Computed values

SiGeO₄ (space group Cmmm), under uniaxial strain of -1.5% in the [001] direction by RPBE => theoretical smallest direct gap 2.688 eV
ZrGeO₄ (space group P4̄2₁m) by r²SCAN (remark: doubtful: it includes the strain energy of another functional's geometry) => ΔHf -2.70 eV atom⁻¹
MgZnO₂ (space group P4/mmm), under uniaxial strain of +2% in the [100] direction by DFT-LDA => elastic strain energy 2.911 meV per atom, uniaxial stress σ (positive in tension) 5.201 GPa
CuZnSSe (space group P3m1), +2% biaxial strain in the (10-10) plane, other dimensions held by GGA-PBE => average nearest-neighbor distance ⟨dNN⟩ 2.364 Å, min. S–1NN distance 2.339 Å, longest S–X distance (X = first-shell neighbor) 2.370 Å
CoNiB₂ (space group P2₁/m), uniaxially strained by -2.4% along [001], zero transverse strain by PET-OMAD-S (machine-learned potential) => elastic strain energy 6.495 meV per atom, uniaxial stress σ (positive in tension) -11.75 GPa
quartz (SiO₂) (space group P3₂21) by revPBE => mean atomic volume 13.8 Å³ per atom; vs measured: volume = 12.62 Å³/atom (diffraction)
GaAlCO (space group P3m1), pressurized to 5 GPa by GGA-PBEsol => mean atomic volume 11.6 Å³ per atom
MnFeNi₂P₂ (space group Pmn2₁), +1% equibiaxial strain in (001) by GGA-PBEsol => unit cell dimension a 3.503 Å, lattice constant b 5.592 Å, c lattice constant 6.602 Å, crystallographic density Dx 7.452 g cm⁻³, average nearest-neighbor distance ⟨dNN⟩ 2.183 Å, min. Mn–1NN distance 2.247 Å
wurtzite InN (space group P6₃mc) by HSEsol => theoretical smallest direct gap 0.668 eV; vs measured: band gap = 0.7 eV (wurtzite, 298 K, approximate)
Al₄HfZrC₅ (space group R3m), -2% equibiaxial strain in (0001) by GGA-PBE => density of electronic states g(E) within roughly 0.4 eV on either side of the Fermi level 0.153 states/eV per atom
InGa3Se3S (space group P3m1), +2% biaxial strain in the (0001) plane, other dimensions held by vdW-DF-cx (remark: doubtful: the gap is so narrow that the bands may be inverted) => me* 0.09 m0
wurtzite AlP (space group P63mc), +1.12% shear strain between [11-20] and [0001] by HSE => theoretical smallest direct gap 3.267 eV; vs measured: unstrained AlP (F-43m): smallest direct gap = 3.6 eV (298 K)